First-principles data

## SnZn₂S₃ (space group No. 156)
GLLB-SC results
orientationally averaged effective hole mass (harmonic average): 0.567 m_e

## NiAs-type cobalt monoantimonide
r2SCAN results
density: 9.093 g/cc
nearest-neighbor distance averaged over all atoms: 2.567 Å
a: 3.845 Å
c-axis length: 5.155 Å
mean bond length between the Sb site and its 6 nearest neighbours: 2.567 Å
experimental value: density = 8.8 g/cm³, a = 3.866, c = 5.188 Å (hexagonal)

## ordered GaTe₀.₇₅S₀.₂₅ (space group No. 156), (0001) biaxial strain, ε∥ = -3%, ε⊥ = 0
PET-OMat-S+D3(BJ) (machine-learned potential) results
E(ε) − E(0): 16.24 meV/atom
average in-plane stress (tensile positive): -3.345 GPa

## InCu₇O₄ (space group No. 12), -0.5% [001] uniaxial strain
PBE results
calculated band gap: 0.53 eV

## In₂GaAl₃N₆ (space group No. 8), ε = +2.4% along [100], all other strain components zero
PBEsol results
effective mass of electrons: 0.18 m_e

## corundum-type indium(III) sulfide
WC results
remark: doubtful: the gap is so narrow that the bands may be crossed or inverted
calculated minimum direct energy gap: 0.335 eV
experimental value: In2S3 (β, I41/amd): smallest direct gap = 2.03 eV (300 K, optical)

## CuZnGaSb2 (space group Pmmm)
PET-MAD-S 1.6 (machine-learned potential) results
V/N: 21.2 Å³ per atom

## NaLiTa₂S₆ (space group No. 155)
LDA results
remark: doubtful: it includes the strain energy of another functional's geometry
formation energy per atom: -1.06 eV/atom

## CsNa₇Co₂O₆ (space group No. 12)
PBE+U results
V/N: 16.6 Å³ per atom

## TaCrC₂ (space group No. 166)
rSCAN results
electronic DOS in a window of about ±0.2 eV centered on the Fermi energy: 0.355 states/eV per atom
Fermi-surface average of vF: 5.088 10⁵ m/s
spin polarization ratio near the Fermi energy: 29.84 %
maximum site-projected spin moment: 2.332 μ_B

## AlCu (space group No. 166)
SCAN results
remark: doubtful
electronic DOS in a window of about ±0.2 eV centered on the Fermi energy: 0.279 states/eV per atom
Fermi-surface average of vF: 8.722 10⁵ m/s

## BaMgBiCl (space group No. 129)
MACE-MPA-0 (machine-learned potential) results
formation energy per atom: -1.16 eV/atom

## InGaTe2 (space group I4/mcm), at 4 GPa, started as I4/mcm
r2SCAN results
relative enthalpy ΔH vs. the I222 polymorph: -56.58 meV/atom

## ordered InSe₀.₅S₀.₅ (space group No. 160), +1.5% [0001] uniaxial strain
GW (G₀W₀@PBE) results
calculated minimum direct energy gap: 1.282 eV

## CdHgSSe (space group Pmm2)
MACE-MPA-0 (machine-learned potential) results
formation energy per atom: -0.40 eV/atom

## ordered In₀.₅Ga₀.₅ (space group No. 39), +1.2% [001] uniaxial strain
r2SCAN results
electronic DOS in a window of about ±0.2 eV centered on the Fermi energy: 0.201 states/eV per atom
E(ε) − E(0): 0.562 meV/atom
uniaxial tensile stress (negative in compression): 0.756 GPa

## Ga₄PAs₂Sb (space group No. 38), +1% [010] uniaxial strain
PBE results
V/N: 24.7 Å³ per atom

## ordered Hf₀.₅Zr₀.₅N (space group No. 123), +3% biaxial strain parallel to (001)
PBE results
calculated band gap: 0.00 eV

## Cr4ZnGeC2 (space group P-6m2)
SevenNet-l3i5 (machine-learned potential) results
remark: without LO-TO splitting
highest phonon wavenumber at q = 0 (without LO–TO splitting): 617 cm-1

## graphite (carbon) (space group No. 194), -0.8% biaxial strain parallel to (0001)
GFN1-xTB (tight binding) results
V/N: 8.4 Å³ per atom
experimental value: unstrained C (P63/mmc): volume = 8.82 Å³/atom (diffraction)

## InSe (indium monoselenide), sheet
LDA results
ionization energy: 6.17 eV

## ordered Ga₀.₇₅Al₀.₂₅N (space group No. 26), -3% [100] uniaxial strain
GFN1-xTB (tight binding) results
V/N: 12.6 Å³ per atom

## CuGa₂SiN₄ (space group No. 187)
MACE-MPA-0 (machine-learned potential) results
remark: without LO-TO splitting
highest phonon wavenumber at q = 0 (without LO–TO splitting): 622 cm-1

## RbLuPI (space group No. 160), under 4 GPa pressure
r2SCAN results
remark: doubtful
orientationally averaged effective hole mass (harmonic average): 0.984 m_e